Computed values

According to r²SCAN+SOC, InAl3SbAs3 (space group #1) has a calculated smallest direct gap of 1.129 eV.
According to HSE06, Pb4Zn2Se5Te (space group #164) has a volume of 26.5 Å³ per atom.
At the r²SCAN level, CrV2ZnN (space group P4/mmm) (on the lattice of CrFe2ZnN) (remark: doubtful) shows a bulk modulus of 216 GPa.
According to DD-RSH-CAM, Li4TiS4 (space group I-42m) has a calculated band gap of 4.48 eV.
At the r²SCAN level, Sr3Rh7Cu2 (space group #166) shows a density of states within about 0.4 eV of the Fermi level of 1.066 states/eV per atom.
At the PBEsol level, UPdSb2 (space group #129) (remark: not the ground state; without LO-TO splitting) shows a highest zone-center phonon of 180 cm⁻¹.
At the PET-OMat-S (machine-learned potential) level, Hf2Ru3Ni4 (space group #12) shows a shear modulus (Hill average) of 72.67 GPa, a Young's modulus (Hill average) of 194.7 GPa, a Poisson's ratio (Hill average) of 0.340, a longitudinal speed of sound in a polycrystal of 5.090 km/s, a transverse speed of sound in a polycrystal of 2.508 km/s and an elastic Debye temperature of 345.4 K.
In the lab, TiSe2 (P-3c1) shows a band gap of 0.11 eV (film, 2 layers, 10 K, ARPES). At the GFN1-xTB (tight binding) level, titanium diselenide (TiSe2) (space group #12) shows a calculated smallest direct gap of 0.329 eV.